Q: What does HSE06 give for AgCsSe4 (space group P212121, orthorhombic)?
A: The computed band gap is 2.06 eV.
In experiments on AgCsSe4 (P212121), the band gap is 1.63 eV (optical diffuse reflectance).

Q: What does HSE06+D3 give for Ag2BaGeS4 (space group I-42m, tetragonal)?
A: The computed least direct gap is 2.02 eV, the computed band gap with spin-orbit coupling is 1.67 eV, the density is 5.10 g/cm³ and the energy above competing phases is -49 meV/atom.
In the lab, it shows a band gap of 2.12 eV (tetragonal) and a density of 4.93 g/cm³ (tetragonal, calculated from X-ray cell).

Task: estimate the r2SCAN result for ZrScO2 (space group R-3m, rhombohedral) (non-spin-polarized).
Answer: formation energy -2.87 eV per atom

Q: What does r2SCAN give for Pt2Pd2Ca2P3 (space group I-4m2, tetragonal)?
A: The volume is 17.9 Å³ per atom.

Q: What does r2SCAN give for Zr7Ba2O16 (space group R-3, rhombohedral)?
A: The magnetic moment is 0.00 μB per atom.

Task: estimate the r2SCAN result for GaCu6Pd12 (space group R-3, rhombohedral).
Answer: magnetic moment 0.00 μB per atom

Q: What does r2SCAN give for Heusler InAu2Th?
A: The shear modulus is 22 GPa and the Young's modulus is 63 GPa.

Q: What does r2SCAN give for Cu7Y3Si4 (space group C2/m, monoclinic)?
A: The magnetic moment is 0.00 μB per atom.

Q: What does r2SCAN+rVV10 give for a (110) slab of Nb2Ta3 (space group I4/mmm, tetragonal)?
A: The work function is 4.81 eV.

Q: What does r2SCAN give for Pt2Fe (space group I4/mmm, tetragonal)?
A: The bulk modulus is 234 GPa.

Task: estimate the r2SCAN+rVV10 result for a (110) slab of Ga2TeSe2 (space group I41md, tetragonal).
Answer: semilocal electron affinity 3.62 eV and semilocal ionisation energy 5.64 eV

Q: What does PBEsol give for a (107) slab of alpha-ThSi2?
A: The surface energy is 1.15 J/m².